formula & space group & system & functional & result & expt. \\
\hline
MoAlGa$_{6}$In$_{8}$F$_{32}$ & C2/m, monoclinic & - & r2SCAN meta-GGA & E$_{f}$ -2.59 eV atom⁻¹ & - \\
TaZr$_{2}$ & P$\bar{3}$m1, trigonal & - & r2SCAN meta-GGA & cell volume per atom 21.1 A^3/atom & - \\
BaY4Pt5 & Pnma & - & r2SCAN meta-GGA & E$_{f}$ -1.24 eV atom⁻¹ & - \\
ZnAlCrSe4 & Imma & - & r2SCAN meta-GGA & max. atomic moment 2.90 μB; magnetisation μ$_{0M}$ 0.00 T; magnetic energy difference ΔE = E$_{other}$ − E$_{FM}$ (lowest-energy other order) -9 meV per magnetic atom & - \\
V$_{4}$MgCa$_{2}$Si$_{8}$O$_{22}$F$_{2}$ & C2/m, monoclinic & - & r2SCAN+U & max. atomic moment 2.25 μB; magnetisation μ$_{0M}$ 0.00 T; magnetic energy difference ΔE = E$_{other}$ − E$_{FM}$ (lowest-energy other order) -80 meV per magnetic atom & - \\
half-Heusler ScPdSb & F-43m & - & r2SCAN meta-GGA & theoretical density 7.11 g cm⁻³; decomposition energy ΔE$_{d}$ (compound minus competing phases) -202 meV/atom; cohesive energy 4.69 eV atom⁻¹ & - \\
Cu$_{12}$Sb$_{3}$AsS$_{16}$ & Amm2, orthorhombic & - & HSE06 hybrid DFT & calculated E$_{gap}$ with SO coupling 0.47 eV & - \\
OsNbSb & F$\bar{4}$3m, cubic & - & HSEsol & E$_{f}$ -0.47 eV atom⁻¹ & - \\
Al3C4 & P63/mmc & - & r2SCAN meta-GGA & elastic shear modulus 93 GPa; modulus of elasticity in tension 232 GPa & - \\
Nb$_{3}$BiNa$_{4}$O$_{12}$ & R$\bar{3}$, rhombohedral & (0001) slab & r2SCAN meta-GGA & ionization energy 5.67 eV & - \\
ZrZnGa2 & I4/mmm & - & r2SCAN meta-GGA & K$_{0}$ 106 GPa & - \\
AuNi$_{3}$N & Cmcm, orthorhombic & (010) slab, spin-restricted & r2SCAN meta-GGA & E$_{vac}$ − E$_{F}$ 4.63 eV & - \\
PbPd$_{3}$ & Pm$\bar{3}$m, cubic & (110) slab & r2SCAN meta-GGA & surface energy σ 1.28 J m-2 & - \\
BeCu$_{2}$SiSe$_{2}$S$_{2}$ & C2, monoclinic & (100) slab, slab: large & the study of adsorption in HSE06 (starting from r2SCAN's structures) & HSE06 adsorption energy of CO -0.76 eV & - \\
Bi$_{2}$Ge$_{3}$Se$_{6}$ & R3m, rhombohedral & - & r2SCAN+D4 & theoretical density 6.46 g cm⁻³; decomposition energy ΔE$_{d}$ (compound minus competing phases) 74 meV/atom; electronic DOS g(E$_{F}$) 0.16 per eV per atom & - \\
Ni$_{16}$Ge$_{15}$Te & Pm, monoclinic & - & r2SCAN meta-GGA & theoretical density 8.03 g cm⁻³; decomposition energy ΔE$_{d}$ (compound minus competing phases) 57 meV/atom; cohesive energy 4.42 eV atom⁻¹; electronic DOS g(E$_{F}$) 0.33 per eV per atom & - \\
Ir$_{2}$Ba$_{4}$O$_{9}$ & P$\bar{3}$m1, trigonal & - & r2SCAN meta-GGA & K$_{0}$ 93 GPa & - \\
Ca2CdO3 & C2/m & - & an optimally tuned hybrid (PBE-based) & optimally tuned short-range exact-exchange fraction 24.6 %; quadratic spread of the Wannier function used to tune the functional 1.20 Å² & - \\
normal spinel magnesium indium oxide & - & O-site vacancy (V$_{O}$) & r2SCAN, against HSE06's band edges & O vacancy donor level below the CBM 0.96 eV; energy separation between the deepest defect level and the nearest band edge 1.30 eV & - \\
SnIn$_{3}$Pd$_{2}$ & Pn$\bar{3}$m, cubic & - & r2SCAN meta-GGA & E$_{f}$ -0.46 eV atom⁻¹ & - \\
IrRuLaSi$_{2}$ & P4/nmm, tetragonal & - & r2SCAN meta-GGA & cell volume per atom 17.6 A^3/atom & - \\
TaCaN$_{2}$ & R$\bar{3}$m, rhombohedral & - & r2SCAN+rVV10 & E$_{f}$ -1.51 eV atom⁻¹ & formation enthalpy = -643.7 kJ/mol (powder, high-temperature oxide melt drop solution calorimetry) \\
ZnCoFe$_{6}$ & P4/mmm, tetragonal & - & r2SCAN meta-GGA & max. atomic moment 2.94 μB; magnetisation μ$_{0M}$ 2.19 T; modulus of the electron spin polarization P(E$_{F}$) 35 %; magnetic energy difference ΔE = E$_{other}$ − E$_{FM}$ (lowest-energy other order) 31 meV per magnetic atom & - \\
IrNb$_{3}$B$_{4}$ & Pmmm, orthorhombic & - & DFT-LDA & theoretical density 10.07 g cm⁻³; decomposition energy ΔE$_{d}$ (compound minus competing phases) 57 meV/atom; electronic DOS g(E$_{F}$) 0.50 per eV per atom & - \\